Formula	Space group	System	expt.	Method	Remark	Result
Ba2ZrRuO6	C2/m	-	-	r²SCAN	-	net magnetic moment 0.20 μB/atom
Ru2CoNi(110) surface	Pmmm	6.3 Å film	-	PBE	-	density of states within about 0.2 eV of the Fermi level 1.259 states/eV per atom; spin polarisation near the Fermi level 3.53 %; largest spin moment on one atom 1.257 μB
zinc-blende GaSb	F-43m	(110) surface, 6.6 Å film	ionisation energy 4.79 eV (single crystal, (110) face, 1x1 surface)	PBE+D3(BJ)	-	ionization energy 4.57 eV
ordered Ta0.25Nb0.75As0.25P0.75	Pmm2	-	-	PET-MAD-S 1.6 (machine-learned potential)	-	bulk modulus 168 GPa
gamma-InSe	R3m	Ga on the In site (GaIn) (site 1 of 2), 1 in 14	-	LDA	doubtful: it includes the strain energy of another functional's geometry	substitution energy -0.04 eV
FeAs4	C2/c	-	-	PBEsol	-	calculated band gap 0.15 eV
CdI2-type HfS2	-	two-dimensional (2D) nanosheet, 2 layers	-	GLLB-SC	doubtful: the result may have an error that comes from the set-up or the analysis	mean electron effective mass 0.44 m_e
beta-Sn3N4	P6_3/m	neutral N interstitial (N_i), 28-atom cell, Sn-rich	-	PBEsol	-	formation energy 0.71 eV
CdHgSSe	P3m1	(11-20) surface, 8.6 Å film	-	PBEsol	-	ionization energy 5.78 eV
Mo2SeS3	Cm	sheet, 1 layer	-	r2SCAN+rVV10	doubtful	electron affinity 3.94 eV
In3GaS4	-	sheet	-	PBEsol	-	mean distance to the nearest neighbour 2.442 Å; height between the outermost atoms 5.146 Å; lattice constant a 3.766 Å; lattice constant b 6.543 Å; mean distance from Ga to its 4 nearest neighbours 2.427 Å; mean distance from In to its 4 nearest neighbours 2.562 Å
AuBe	P2_13	-	volume 12.71 Å³/atom (diffraction)	r²SCAN	-	volume 12.9 Å³/atom
ordered Cs0.5Rb0.5O(100) surface	Imm2	6.3 Å film	-	SevenNet-0 (machine-learned potential)	-	surface energy 0.32 J/m2
CdI2-type MgI2	P-3m1	-	volume 34.18 Å³/atom (150 K, diffraction)	PBE+D3(BJ)	-	volume 33.5 Å³/atom
CsCl-type PdIn	-	-	a = 3.22 Å (CsCl type)	PBEsol	-	lattice constant a 3.244 Å; density 10.76 g/cm³; mean distance to the nearest neighbour 2.809 Å; shortest distance between two atoms 2.809 Å
rhombohedral BaTiO3	R3m	Rb substituting for Ba, under -1% of biaxial strain in the (0001) plane, 1 in 7	-	PBE	-	lattice constant a 5.691 Å; lattice constant c 7.109 Å; mean distance from the doped site to its 12 nearest neighbours 2.903 Å; change in volume per atom -0.087 %